First-principles data

compound, symmetry, method, remark, result, lab value
stannite Cu₂CdSnSe₄, I4̄2m, r2SCAN+rVV10, -, average volume per atom 24.2 Å³/atom, volume 24.26 Å³/atom (diffraction)
rhombohedral RbNdTe₂, R3̄m, DFT (PBE), 4f levels left out, theoretical E_g 1.30 eV, -
Hg3VS2F6, C2/m, r2SCAN+rVV10, -, average volume per atom 17.7 Å³/atom, -
triclinic Cr₃VS₄, P1̄, DFT (r2SCAN), -, largest atomic magnetic moment 3.33 Bohr magnetons; saturation magnetisation μ_0M_s 0.00 T; absolute spin polarisation at the Fermi level 0.0 %; energy change from FM to the most stable non-FM ordering -148 meV per magnetic atom, -